The (112̄0) surface of Mg₇In₂ in P3̄1m (11.0 Å film) was studied in r2SCAN+D4 (remark: doubtful: it includes the strain energy of another functional's geometry), where its surface energy per unit area equals 0.70 J m⁻².
Within r2SCAN meta-GGA, the (101̄0) surface of Al₅Si in P6̄2m (8.4 Å film) is found to have an avg. NN distance r_NN of 2.717 Å, a film thickness t from the outermost nuclear positions of 6.932 Å and a shortest interatomic distance d_min of 2.695 Å.
Within HSEsol, a neutral Cr vacancy (V_Cr) (8-fold site) in Cr₈Ru in I4/mmm (27-atom cell) is found to have an average DOS within approximately ±0.4 eV of the Fermi level of 0.567 states/eV per atom.
MgCu₉Sn₂ in R3̄m was studied in optB88-vdW, where its average DOS within approximately ±0.4 eV of the Fermi level equals 0.335 states/eV per atom.
Au2Cu in Pnma was studied in vdW-DF3-opt1, where its average DOS within approximately ±0.4 eV of the Fermi level equals 0.304 states/eV per atom.
The (110) surface of FeCoNi₃ in I4mm (5.2 Å film) was studied in DFT-LDA, where its average DOS within approximately ±0.2 eV of the Fermi level equals 1.594 states/eV per atom, its spin polarization P close to the Fermi level equals -72.13 % and its largest local spin magnetic moment μ_spin equals 3.050 μ_B.
Within r2SCAN meta-GGA, YInCu2Sn2S6 in C2 is found to have a median optical transition energy E_med of 4.161 eV and an E_mix (ref. YCuSnS₃ and InCuSnS₃, both Ama2) of 3.232 meV per atom.
In₃Ga₃STe₅ in Cm was studied in rVV10, where its E_form equals -0.35 eV per atom.
Within PBEsol0, a Cr dopant on a Mo site (Cr_Mo) in La₂MoO₆ in P2₁/c (1 in 4) (remark: doubtful) is found to have a computed largest energy gap near the Fermi level of 3.147 eV. As measured, undoped La2MoO6 (I-42m) has a band gap of 3.65 eV (powder, absorption edge from reflection spectrum).
Within optB86b-vdW, rock-salt ZrN in Fm-3m is found to have a computed bandgap energy of 0.00 eV. Measurements on ZrN (Fm-3m) find a band gap of 0 eV (NaCl type, a metal, no gap).
Co₂NiPtB₄ in Cm was studied in HSEsol+SOC, where its cell volume per atom equals 8.2 Å³ per atom.
Within WC, the (100) surface of CdSn2Te3 in I4/mmm (6.6 Å film) is found to have an E_vac − E_F of 4.33 eV.
Within DFT-LDA, a free-standing 2D crystal of Al₃B₅N₅P₃ in Cm (2 layers) (remark: doubtful) is found to have an ionisation energy of 5.04 eV.
Within DFT (PBEsol), a neutral Fe-on-Ni antisite (Fe_Ni) (site 4 of 5) in MoFeNi₁₄ in P4/mmm (32-atom cell) is found to have an average outward movement of the atoms coordinating the defect site of -0.002 Å and a largest host-atom relaxation distance of 0.009 Å.
Within r2SCAN meta-GGA, a Ni dopant on a Cu site (Ni_Cu) in La₈CoCu₂ in C2/m (1 in 6) is found to have an average DOS within approximately ±0.4 eV of the Fermi level of 1.097 states/eV per atom.
Within HSE06 hybrid DFT, NbIrCuAl in F4̄3m is found to have a computed smallest direct gap of 1.497 eV.
The (110) surface of CrIr₂Zn in P4/mmm (9.6 Å film) was studied in r2SCAN meta-GGA (remark: doubtful: it includes the strain energy of another functional's geometry), where its surface energy per unit area equals 2.62 J m⁻².
La₂Ni₃ZnSi₄ in P4̄m2 was studied in r2SCAN meta-GGA, where its average DOS within approximately ±0.4 eV of the Fermi level equals 0.407 states/eV per atom.
A neutral Sc vacancy (V_Sc) (13-fold site) in Sc₃Ru₂Au in P4/mmm (24-atom cell, from the pure elements) was studied in HSE06 hybrid DFT (remark: doubtful: it includes the strain energy of another functional's geometry), where its ΔE_f equals 4.09 eV.
A Sb dopant on a Se site (Sb_Se) (site 2 of 2) in Se₂S in P2₁ (1 in 24) was studied in mBEEF (remark: doubtful: it includes the strain energy of another functional's geometry), where its substitution energy E_sub equals 0.42 eV.
Within DFT-LDA, RuNiCuAl2 in I4mm is found to have an average DOS within approximately ±0.2 eV of the Fermi level of 0.433 states/eV per atom.
The (110) surface of GaAlNAs in Pmn21 (12.6 Å film) was studied in DFT (PBEsol), where its EA equals 5.15 eV.
Mg₁₂Zn₂AlGa in P4/mmm was studied in r2SCAN meta-GGA, where its computed bandgap energy equals 0.00 eV.
Within PBEsol+D3(BJ), a Se dopant on a P site (Se_P) (site 5 of 5) in Ba₂P₇I in P2₁/m (1 in 28) is found to have a net spin magnetic moment per cell of 1.001 μ_B and a largest local spin magnetic moment μ_spin of 0.145 μ_B.
A Si dopant on a Ga site (Si_Ga) (site 2 of 3) in In₃Ga₃N₄As₂ in P3m1 (1 in 9) was studied in r2SCAN meta-GGA, where its average DOS within approximately ±0.4 eV of the Fermi level equals 0.138 states/eV per atom.
Mn₃FePdNi₅ in Pmm2 was studied in SevenNet-l3i5 (machine-learned potential) (remark: doubtful: it relaxed to a cell whose proportions differ from the given one's by over 8%), where its transverse wave speed c_T in a polycrystalline solid equals 2.424 km s⁻¹ and its elastic Debye temperature θ_D equals 356.0 K.
A free-standing 2D crystal of NbSeTe in R3m (1 layer) was studied in r2SCAN+SOC (remark: doubtful), where its E_vac − E_F equals 5.42 eV.
A (0001) slab of Ir₂In₃ (about 11 Å thick, with Ga for the outermost In) was studied in HSE06 hybrid DFT, where its average DOS within approximately ±0.2 eV of the Fermi level equals 0.385 states/eV per atom.
A neutral Co vacancy (V_Co) in TiCo₄Pt in F4̄3m (24-atom cell, from the pure elements) was studied in SevenNet-0 (machine-learned potential), where its ΔE_f equals 0.77 eV.
A free-standing 2D crystal of WMoSeTe₃ in Pmn2₁ (2 layers) was studied in DFT-LDA, where its average electron effective mass equals 0.49 mₑ.
Within r2SCAN meta-GGA, the (110) surface of Hf₈Sn in I4/mmm (13.4 Å film) is found to have an average DOS within approximately ±0.2 eV of the Fermi level of 1.427 states/eV per atom.
Within DFT (PBEsol), the (100) surface of SrCa₂Pd₂ in P4/mbm (7.9 Å film) (remark: doubtful) is found to have an average DOS within approximately ±0.2 eV of the Fermi level of 0.401 states/eV per atom.